Calculated properties

In2GaP3 in P3m1, +1.5% biaxial strain in the (0001) plane; GFN1-xTB (tight binding); ΔE vs. the undeformed cell 4.337 meV/atom; average in-plane normal stress (+ tensile, − compressive) 1.831 GPa
GaAl5N6 in P3m1; PET-MAD-S 1.6 (machine-learned potential); E_f -1.48 eV per atom
TiRuO3 in R3c, -2% equibiaxial strain in (0001); r²SCAN; ΔE vs. the undeformed cell 4.966 meV/atom; average in-plane normal stress (+ tensile, − compressive) -3.911 GPa
fresnoite (Ba2TiSi2O8), +4.5% equibiaxial strain in (001); GGA-PBE; atomic volume 15.9 A^3/atom; vs observed: unstrained Ba2TiSi2O8 (P4bm): volume 14.54 Å³/atom (diffraction)
InGaAlN3 in P3m1; SevenNet-l3i5 (machine-learned potential); C44 63.68 GPa
zinc metasilicate in Ibam, [100] axis strained uniaxially by +0.75%; GGA-PBEsol; unit-cell parameter a 9.424 Å; lattice parameter b 10.85 Å; length of lattice vector c 5.486 Å; calculated density 3.351 g/cc; mean nearest-neighbor separation 1.689 Å; minimum first-shell distance around Si 1.626 Å; vs observed: unstrained ZnSiO3 (amorphous): density 3.86 g/cm³ (glass)
LuScTa2Se8 in Cm, -1.5% biaxial strain in the (010) plane; GGA-PBE; electron band mass 0.44 m_e
Si3H in P-3m1; rev-vdW-DF2 (remark: without LO-TO splitting); maximum zone-center phonon frequency (no LO-TO splitting) 2112 cm⁻¹
AlGaP2 in P3m1; GGA-PBEsol; G_VRH 47.68 GPa; VRH Young's modulus 120.7 GPa; C11 155.9 GPa; C12 57.29 GPa; C13 41.41 GPa
InGaAlP3 in P63mc; HSE06; computed direct band gap 1.919 eV
HfSTe, sheet, +1.5% in-plane biaxial strain; GGA-PBE (remark: without LO-TO splitting); maximum zone-center phonon frequency (no LO-TO splitting) 288 cm⁻¹
MoSnTe4 in P2/m; LDA; density of electronic states g(E) within roughly 0.2 eV on either side of the Fermi level 0.661 states/eV per atom